DFT results

RuIr in P-6m2, -1% biaxial strain in the (0001) plane / rev-vdW-DF2 / volume 14 Å³/atom
BiSbSeTe2 in C2/m, -3% biaxial strain in the (100) plane / PBE+D3(BJ) / volume 30 Å³/atom
KLaSn2O6 in P4/mmm / PBEsol / volume 13 Å³/atom
CSi5 in Imm2, pressurized to 2 GPa / PBEsol / volume 16 Å³/atom
Al4CoNiRu2 in R-3m, under uniaxial strain of +3.6% in the [0001] direction / PBE / volume 13 Å³/atom
As in Pm-3m / r2SCAN+rVV10 / volume 20 Å³/atom; vs measured: As (R-3m): volume = 21.30 Å³/atom (4 K, diffraction)
ordered Ta1.5Nb1.5Si2 in Amm2 / PBE / volume 16 Å³/atom
zinc-blende boron monoarsenide / rev-vdW-DF2 / volume 14 Å³/atom; vs measured: volume = 13.63 Å³/atom (diffraction)
Ge2S5SbSc in P3m1 / LDA / volume 20 Å³/atom
FeCo3 in P4/mmm / MACE-MPA-0 (machine-learned potential) (remark: doubtful: it relaxed to a cell whose proportions differ from the given one's by over 8%) / volume 11 Å³/atom
CrO6RbV in Imma / PET-OMat-S (machine-learned potential) / volume 13 Å³/atom
ordered Zn0.25Hg0.75Se in P-43m / PBE / volume 29 Å³/atom
ZrTiN2 in P2/m, +2.4% uniaxial strain along [001] / PBEsol / volume 11 Å³/atom
ordered InSb0.5As0.5 in P-4m2, +3% biaxial strain parallel to (001) / PBEsol / volume 32 Å³/atom
CsMnO2Rb in P212121 / PBE+U / volume 29 Å³/atom
Sn5Ge3O8 in Cm / rVV10 / volume 18 Å³/atom
Al10MoNb in R-3 / PBEsol / volume 16 Å³/atom
beryllium telluride in Fm-3m / r2SCAN / volume 19 Å³/atom
AlInO3 in P63/mmc, +1.5% biaxial strain parallel to (0001) / PET-OMAD-S (machine-learned potential) / volume 11 Å³/atom
PdAg5Sn2 in Pmm2, +3% biaxial strain in the (100) plane / MACE-MPA-0 (machine-learned potential) / volume 19 Å³/atom
chromium orthoniobate in Pmn21 / PBEsol / volume 12 Å³/atom
Ag8AsEu2 in Amm2 / PBE+U / volume 23 Å³/atom
ordered CdS0.5Se0.5 in P-4m2 / RPBE+D3 / volume 27 Å³/atom
Cs2CuLaCl6 in Fm-3m, at 2 GPa / PET-MAD-S 1.6 (machine-learned potential) / volume 28 Å³/atom
Heusler GeNi2Zn / r2SCAN / volume 12 Å³/atom
trigermanium tetranitride in I-43d / r2SCAN / volume 11 Å³/atom
AuCuHg2Si2 in F222 / vdW-DF / volume 20 Å³/atom
Ga2Ni3Sb2 in C2/m, under uniaxial strain of +3% in the [100] direction / PBE / volume 18 Å³/atom
AgLi2Sb in Fm-3m / r2SCAN / volume 18 Å³/atom; vs measured: AgLi2Sb (F-43m): volume = 17.83 Å³/atom (diffraction)
GaN2Sb in P3m1, pressurized to 0.5 GPa / r2SCAN+D3(BJ) / volume 16 Å³/atom
ordered In2S1.5Se1.5 in P2/m, +3% biaxial strain parallel to (001) / SevenNet-0+D3(BJ) (machine-learned potential) / volume 25 Å³/atom
Ge2SeTe in P4/mmm, at 1 GPa / LDA / volume 23 Å³/atom